When HfMoN2 (space group P-6m2) (+1.5% isotropic strain within the (11-20) plane) is calculated with PBEsol, the average volume per atom is 10.8 Å3/atom.

We ran r²SCAN on calcite-type scandium orthoborate (pressure: 1.5 GPa) and found that its calculated direct gap Eg,dir is 4.764 eV.

We ran PBE on GaAlAsSb (space group P3m1) and found that its Hill-averaged shear modulus GH is 33.09 GPa, its aggregate Young's modulus Y (VRH) is 82.49 GPa, its elastic constant C11 is 103.6 GPa, its elastic constant C12 is 35.20 GPa and its elastic constant C13 is 23.15 GPa.

We ran LDA on MoCrO5S (space group Pm) (-1% isotropic strain within the (001) plane) (remark: doubtful: it relaxed to a cell whose proportions differ from the given one's by over 8%) and found that its strain energy is 1.482 meV/atom and its average in-plane stress (tensile positive) is -1.575 GPa.

When Na4Zn4AsP3 (space group P-43m) is calculated with HSE06@PBE, the calculated direct gap Eg,dir is 0.961 eV.

We ran PBEsol on MgSiO3 (magnesium metasilicate) (space group Cm) (pressure: 2.5 GPa) (remark: doubtful) and found that its directional harmonic mean hole mass ⟨1/mh*⟩⁻¹ is 1.584 m0.

We ran HSE06@PBE on a two-dimensional (2D) nanosheet of HfSSe (biaxially strained in plane by +2.4%) and found that its calculated direct gap Eg,dir is 2.682 eV.

We ran GFN1-xTB (tight binding) on NbPtS4 (space group P2/m) (remark: doubtful: it relaxed to a cell whose proportions differ from the given one's by over 8%; without LO-TO splitting) and found that its maximum zone-center phonon frequency (no LO-TO splitting) is 388 cm-1.

When B2 TiPd is calculated with PW91, the average volume per atom is 16.0 Å3/atom. In experiments on it, the volume is 16.08 Å³/atom (diffraction).

When GeSi3 (space group P-4m2) (-3% isotropic strain within the (001) plane) is calculated with Tersoff (force field), the frequency of the lowest Γ-point optical mode (negative values denote imaginary frequencies) is 211.7 cm-1.

When CoFe2O4 (space group Fd-3m) is calculated with PBEsol, the density of electronic states g(E) within roughly 0.4 eV on either side of the Fermi level is 0.806 states/eV per atom, the spin polarization near EF is -92.60 % and the maximum site-projected spin moment is 2.142 μB.

We ran LDA on rock-salt silver monochloride (under uniaxial strain of +1.6% in the [001] direction, other dimensions fixed) and found that its ⟨ε∞⟩ is 5.337, its directionally averaged long-wavelength refractive index is 2.310 and its extraordinary minus ordinary refractive index is -0.028. As measured, unstrained AgCl (Fm-3m) has an electronic permittivity of 3.97. As measured, unstrained AgCl (chlorargyrite, Fm-3m) has a refractive index of 2.071 (at 589 nm).

When In5P3As2 (space group I-4m2) is calculated with PBE, the frequency of the lowest Γ-point optical mode (negative values denote imaginary frequencies) is 37.59 cm-1.

We ran MACE-MPA-0 (machine-learned potential) on In4P3As (space group R-3m) (-1.6% isotropic strain within the (10-10) plane) and found that its average volume per atom is 21.3 Å3/atom.

We ran PET-OMAD-S (machine-learned potential) on AlB5N6 (space group Cm) (pressure: 8 GPa) and found that its average volume per atom is 6.4 Å3/atom.

When Be2Zn2STe3 (space group Cm) is calculated with HSE06@PBE, the calculated direct gap Eg,dir is 2.123 eV.